DFT results

DFT-r2SCAN gives a neutral La antisite on the Y site (LaY) in La3Y2Sn3 (space group #193) (32 atoms per supercell, pure elements as reference) an E_f of 0.1 eV.

DFT-HSE06 predicts that LaVO4 (lanthanum vanadate) (space group #88) has a calculated Eg of 4.8 eV. In the lab, LaVO4 (monoclinic monazite, P21/c) shows a band gap of 3.4 eV (powder, 300 K, diffuse reflectance).